## CrB-type SrSi, (100) facet, 7.2 Å film
PBE+D3(BJ) results
calculated electronic band gap: 0.0 eV

## SrF₂ (space group #62), (010) facet, 7.5 Å film
LDA results
remark: doubtful: it includes the strain energy of another functional's geometry
γ_surf: 0.7 J/m2
measured: SrF2 (fluorite, Fm-3m): surface energy = 0.356 J/m² (controlled cleavage)

## ordered Ta₀.₅Nb₀.₅Co₂ (space group #216), neutral tantalum vacancy (VTa), 24-atom cell, from the pure elements
GGA-PBEsol results
defect formation enthalpy ΔHf: 2.6 eV

## RuCo₅ (space group #12), (100) facet, 6.1 Å film
r²SCAN results
work function: 5.1 eV

## ordered Li₂Si₀.₅Ge₀.₅O₃ (space group #8)
r²SCAN results
CBM effective mass: 0.57 mₑ

## NbVN2 (space group Pmm2), neutral N interstitial, 32-atom cell
GGA-PBE results
mean density of states in a window of roughly ±0.4 eV centred on EF: 0.200 states/eV per atom

## ordered Zr₀.₂Ti₀.₈N (space group #87), (001) facet, 4.3 Å film
GGA-PBEsol results
work function: 2.5 eV

## ordered Sn₀.₂₅Si₀.₇₅C (space group #156), (112̄0) facet, 8.0 Å film
LDA results
electron affinity (EA): 4.9 eV

## SnGe (space group R-3m)
BLYP results
mean density of states in a window of roughly ±0.2 eV centred on EF: 0.161 states/eV per atom
Fermi velocity averaged over the Fermi surface: 5.158 10⁵ m/s

## Si4CGe3 (space group Cm), (010) surface, 7.3 Å film
r²SCAN+D3(BJ)-ATM results
electron affinity (EA): 4.9 eV

## cubic MnZrF6 (space group Fm-3m)
GGA-PBEsol results
cell length a: 8.211 Å
measured: a = 8.177 Å (300 K, powder X-ray diffraction)

## ordered Sr₁.₅Ca₀.₅ZnWO₆ (space group #1)
LDA results
remark: doubtful
direction-averaged hole mass mh (harmonic mean): 0.825 mₑ

## Pt₃Se₄Te₂ (space group #12)
GGA-PBE results
mean density of states in a window of roughly ±0.2 eV centred on EF: 0.275 states/eV per atom

## CdI2-type HfSe₂, free-standing 2D crystal, 3 layers
PBE0@PBE results
valence band maximum below the vacuum level: 6.2 eV

## ordered Sc₀.₅Ga₀.₅N (space group #166), neutral scandium-on-gallium antisite defect (ScGa), 28-atom cell, from the pure elements
LDA results
remark: doubtful: it includes the strain energy of another functional's geometry
defect formation enthalpy ΔHf: -3.8 eV

## HfSiO₄ (space group #216)
MACE-MPA-0 (machine-learned potential) results
volume per atom: 23 A^3/atom
measured: HfSiO4 (I41/amd): volume = 10.73 Å³/atom (diffraction)